First-principles data

PBEsol gives cadmium(II) selenide in #180 a volume of 24.9 Å³/atom. In the lab, CdSe (P63mc) shows a volume of 28.05 Å³/atom (diffraction).

PBEsol predicts that tellurium(IV) oxide in #43 (remark: doubtful: it relaxed to a cell whose proportions differ from the given one's by over 8%) has a volume of 15.4 Å³/atom. Experimentally, TeO2 (P41212) has a volume of 14.70 Å³/atom (diffraction).

r²SCAN+SOC gives the Ba-Pt-Zn-Sn compound BaPtZn2Sn in #107 a volume of 23.2 Å³/atom.

HSE06 gives CaZnAl6 in P4/mmm a volume of 20.0 Å³/atom.

HSE03 gives the Y-Ru-Co-Ni compound Y8Ru2CoNi in #89 a volume of 24.1 Å³/atom.

r2SCAN gives YInOSe2 in #129 a volume of 21.2 Å³/atom.

PBEsol gives MnAlSi (manganese aluminum silicide) in #62 a volume of 11.9 Å³/atom.

r²SCAN+SOC gives hexagonal Pd2Ge a volume of 15.0 Å³/atom.

r2SCAN predicts that ordered Hf0.5Ti0.5O2 in #113 has a volume of 11.5 Å³/atom.

r2SCAN gives ordered Ga0.25Al0.75N in #160 (8 GPa) a volume of 10.3 Å³/atom.

r²SCAN+rVV10 gives the Ca-Ni-Ga compound CaNi2Ga in #194 a volume of 17.5 Å³/atom.

PET-OMat-S (machine-learned potential) gives germanium(IV) oxide in #1 a volume of 20.1 Å³/atom. Experimentally, GeO2 (P42/mnm) has a volume of 9.26 Å³/atom (diffraction).

PET-OMAD-S+D3(BJ) (machine-learned potential) gives ordered Si0.75Ge0.25O2 in #81 a volume of 14.6 Å³/atom.

PET-MAD-S 1.6 (machine-learned potential) gives Mg5Se3Te2 in Imm2 a volume of 29.1 Å³/atom.

PBEsol gives MgZrPdAl in F-43m a volume of 17.5 Å³/atom.

r²SCAN+D3(BJ) predicts that InSiS3 in #12 has a volume of 22.2 Å³/atom.

r²SCAN+D3(BJ) predicts that HP1-silicon(IV) sulfide in #14 has a volume of 22.8 Å³/atom. Experiment gives SiS2 (I-42d) a volume of 21.34 Å³/atom (diffraction).

PBEsol+SOC predicts that the Mg-Zr compound MgZr3 in #221 has a volume of 21.6 Å³/atom.

PBEsol predicts that MgAg2SnSe4 (magnesium silver tin selenide) in #121 has a volume of 26.8 Å³/atom.

LDA predicts that Pb2SiGe2C in #156 has a volume of 22.1 Å³/atom.

Stillinger-Weber (force field) predicts that Zn2HgSe2Te in #8 has a volume of 25.9 Å³/atom.

BEEF-vdW gives VNbGe4 (vanadium niobium germanide) in #12 a volume of 15.8 Å³/atom.

r2SCAN gives ScGaAl2N4 in Pm (at 4 GPa) a volume of 11.4 Å³/atom.

r2SCAN gives zinc tin diphosphide in #115 a volume of 22.6 Å³/atom.

HSE06+D3(BJ) gives As3PTe6 in #8 a volume of 26.1 Å³/atom.

r2SCAN predicts that the Hf-Cu-Zn compound HfCu4Zn in #216 has a volume of 13.4 Å³/atom.

r2SCAN predicts that Ag2InSnSb2 in R3m has a volume of 25.7 Å³/atom.

SOGGA gives chromium monocarbide in #225 a volume of 8.1 Å³/atom.

AM05 gives InGaB2As4 in #38 a volume of 19.0 Å³/atom.

PET-OMat-S (machine-learned potential) predicts that Ti2Mo2C3 (titanium molybdenum carbide) in #12 (under biaxial strain of +2.25% in the (001) plane) has a volume of 11.8 Å³/atom.

PET-OMAD-S (machine-learned potential) predicts that ordered Si0.5Sn0.5 in #187 has a volume of 26.8 Å³/atom.

r²SCAN50+SOC gives SnPbZn2SeTe3 in #6 a volume of 31.1 Å³/atom.